DFT results

According to LDA, TaNi2Ga (P4/mmm) has a volume of 12.5 Å³/atom. When TaNi2Ga (Fm-3m) is measured, the volume is 13.05 Å³/atom (diffraction).
According to r2SCAN0, ZnAlPSe (R3m) (+1.6% biaxial strain in the (0001) plane) has a computed smallest direct gap of 3.912 eV.
According to r2SCAN+SOC, MgTiIrPt (I-4m2) has a density of states within about 0.2 eV of the Fermi level of 0.289 states/eV per atom and a mean Fermi velocity of 6.272 10⁵ m/s.
At the HSE06 level, Li2PtAl (F-43m) shows a computed band gap of 0.00 eV.
According to evGW0@r2SCAN, Sr2In2O5 (I-42m) has a computed band gap of 3.10 eV.
At the HSEsol level, HfTi2V6Mn3 (Immm) shows a density of states within about 0.4 eV of the Fermi level of 0.646 states/eV per atom and an energy of mixing from TiV2Mn and HfV2Mn in the Immm structure of 4.145 meV/atom.
According to HSE06, WCu3Al4 (Cmmm) has a computed band gap of 0.00 eV.
According to PBEsol, Ba2SrSc (P4mm) has a density of 3.760 g/cm³, a mean distance to the nearest neighbour of 3.751 Å, a lattice constant a of 4.212 Å, a lattice constant c of 10.14 Å and a mean distance from the Sc site to its 14 nearest neighbours of 3.993 Å.
According to HSE03, WC-type molybdenum monophosphide (-3% equibiaxial strain in (11-20)) has a lowest optical phonon at the zone centre (negative if imaginary) of 443.5 cm⁻¹.
According to r2SCAN, CaYTiPt2 (I-4m2) (lattice fixed to that of CaScTiPt2) has a phonon-limited resistivity at 300 K of 59.7 μΩ cm.
At the PET-MAD-S 1.6 (machine-learned potential) level, Pt6SnPb5 (R32) shows a volume of 22.2 Å³/atom.
According to PBEsol, Na2TlBiBr6 (R3) has a volume of 33.4 Å³/atom.
At the r2SCAN level, Ga5AlSb6 (P3m1) shows a lowest optical phonon at the zone centre (negative if imaginary) of 30.05 cm⁻¹, a mean lattice thermal conductivity at 300 K of 27.78 W/(m K), a lattice thermal conductivity across the c axis at 300 K of 31.05 W/(m K) and a mean lattice thermal conductivity at 300 K with a single isotope of each element of 28.33 W/(m K).
According to r2SCAN+SOC, L12 NiPt3 (Pm-3m) has a density of states within about 0.2 eV of the Fermi level of 1.337 states/eV per atom, a largest spin moment on one atom of 0.969 μB and a largest orbital moment on one atom, in size of 0.079 μB.
At the LDA level, Mg4GeSe3S2 (Cm) shows an energy of mixing from Mg4GeS5 and Mg4GeSe5 in the I4 structure of 9.741 meV/atom.
According to PBEsol, AuCuGa2O4 (P-6m2) (remark: doubtful: the gap is so narrow that the bands may be inverted) has a mean electron effective mass of 0.43 m_e.